{"compound": "PtNi5", "space_group": "#123", "system": "constrained to the CoNi5 lattice", "method": "DFT-LDA", "theoretical electronic band gap [eV]": 0.00}
{"compound": "Bi2In2S5O", "space_group": "#1", "method": "vdW-DF-C09", "theoretical electronic band gap [eV]": 1.10}
{"compound": "spinel ZnGa2O4", "space_group": "Fd-3m", "system": "-0.5% uniaxial strain along [111]", "method": "PET-OMat-S (machine-learned potential)", "atomic volume [Å^3/atom]": 10.8}
{"compound": "brookite TiO2", "system": "+6.75% [100]/[001] shear strain", "method": "DFT (PBEsol)", "energy difference ΔE with respect to the unstrained lattice [meV atom⁻¹]": 15.72, "shear stress component [GPa]": 6.978}
{"compound": "Hf4Ga2CN", "space_group": "#164", "method": "LAK", "remark": "doubtful: it includes the strain energy of another functional's geometry", "E_f [eV atom⁻¹]": -0.98}
{"compound": "Cs4Au3Ag", "space_group": "#25", "method": "r2SCAN meta-GGA", "atomic volume [Å^3/atom]": 41.0}
{"compound": "CaHfN2", "space_group": "#141", "method": "DFT-LDA", "remark": "doubtful: the gap is so narrow that the bands may be crossed or inverted", "theoretical lowest direct band-gap energy E_dir [eV]": 0.033}
{"compound": "MgRhCu2", "space_group": "#123", "method": "WC", "theoretical electronic band gap [eV]": 0.00}
{"compound": "InMnVH6", "space_group": "#149", "method": "HSE06 hybrid DFT", "remark": "doubtful", "magnetization M [μ_B/atom]": 0.11}
{"compound": "Ba2Cu3P", "space_group": "#25", "method": "DFT (PBEsol)", "speed of sound (longitudinal, polycrystalline) [km/s]": 3.819, "shear sound speed (polycrystalline) [km/s]": 2.058, "Debye temperature derived from elastic moduli [K]": 240.8}
{"compound": "Fe4SiGe3", "space_group": "#229", "method": "DFT (PBEsol)", "atomic volume [Å^3/atom]": 11.3}
{"compound": "Ga4GeSb2Te", "space_group": "#121", "method": "DFT (PBEsol)", "E_f [eV atom⁻¹]": -0.14}
{"compound": "Zr7TiC2N2", "space_group": "Imm2", "method": "r2SCAN meta-GGA", "atomic volume [Å^3/atom]": 16.2}
{"compound": "Cs2La2SSe3", "space_group": "P3m1", "method": "HSE06 hybrid DFT", "theoretical lowest direct band-gap energy E_dir [eV]": 3.365}
{"compound": "In4GaAs3Sb2", "space_group": "#160", "system": "ε_biax = +1.5% in the (11-20) plane, all other strains zero", "method": "PET-OMAD-S (machine-learned potential)", "lowest optical-branch frequency at the BZ center (negative for an imaginary mode) [cm⁻¹]": 27.39}
{"compound": "Li2PdO3", "space_group": "C2/m", "method": "r2SCAN meta-GGA", "theoretical lowest direct band-gap energy E_dir [eV]": 2.001, "observed": "band gap = 2.29 eV (UV-vis diffuse reflectance)"}
{"compound": "In2Ga2S5Se", "space_group": "#5", "method": "r2SCAN meta-GGA", "E_f [eV atom⁻¹]": -0.65}
{"compound": "zinc-blende SnC", "space_group": "#216", "method": "PET-OMAD-S (machine-learned potential)", "Hill shear modulus [GPa]": 80.24, "E_VRH [GPa]": 199.1, "frequency of the highest optical mode at Γ in the computed cell [cm⁻¹]": 626.7, "mixing energy relative to C and Sn in the Fd-3m structure [meV atom⁻¹]": 755.3, "Poisson's ratio (Voigt–Reuss–Hill average)": 0.241, "speed of sound (longitudinal, polycrystalline) [km/s]": 5.875}
{"compound": "CuAgGa2Br8", "space_group": "#5", "system": "at p = 3 GPa", "method": "HSE06 hybrid DFT", "theoretical electronic band gap [eV]": 3.46}
{"compound": "Rh2PtCu3", "space_group": "#38", "system": "+6.75% [100]/[010] shear strain", "method": "r2SCAN meta-GGA", "mean nearest-neighbour distance [Å]": 2.565, "shortest center-to-vertex distance in the Pt coordination polyhedron [Å]": 2.589, "maximum first-shell bond length around platinum [Å]": 2.770}
{"compound": "RbKCa2Sb2", "space_group": "#99", "method": "r2SCAN meta-GGA", "remark": "without LO-TO splitting", "maximum zone-center phonon frequency (no LO-TO splitting) [cm⁻¹]": 201}
{"compound": "SrTaF7", "space_group": "P21/m", "method": "r²SCAN+D3(BJ)-ATM", "εs": 8.1}
{"compound": "CsLuGaF7", "space_group": "#38", "method": "DFT (PBEsol)", "remark": "without LO-TO splitting", "maximum zone-center phonon frequency (no LO-TO splitting) [cm⁻¹]": 545}
{"compound": "Sr2Hf3O8", "space_group": "#12", "method": "rVV10", "theoretical electronic band gap [eV]": 4.20}
{"compound": "AlSnSeS", "space_group": "#46", "method": "DFT (PBEsol)", "E_f [eV atom⁻¹]": -0.66}
{"compound": "In2Al2N3P", "space_group": "Cm", "method": "BEEF-vdW", "E_f [eV atom⁻¹]": -0.39}
{"compound": "CaAs2N4", "space_group": "#9", "method": "HSE06 hybrid DFT", "theoretical electronic band gap [eV]": 3.55}
{"compound": "Zn2CdS2Se", "space_group": "#156", "method": "DFT (PBEsol)", "theoretical electronic band gap [eV]": 0.00}
{"compound": "Be2SnSiAs4", "space_group": "#82", "system": "(110) biaxial strain, ε = +1.6%", "method": "TASK", "theoretical lowest direct band-gap energy E_dir [eV]": 1.681}
{"compound": "SnGeSi4", "space_group": "P3m1", "method": "DFT-LDA", "electronic DOS in a window of about ±0.4 eV centered on the Fermi energy [states/eV per atom]": 0.098}
{"compound": "Y2AlInO6", "space_group": "#8", "system": "ε_biax = -3% in the (100) plane, all other strains zero", "method": "vdW-DF2", "theoretical electronic band gap [eV]": 3.23}
{"compound": "Mg4ZnS5", "space_group": "#160", "method": "r²SCAN+D4", "theoretical lowest direct band-gap energy E_dir [eV]": 3.291}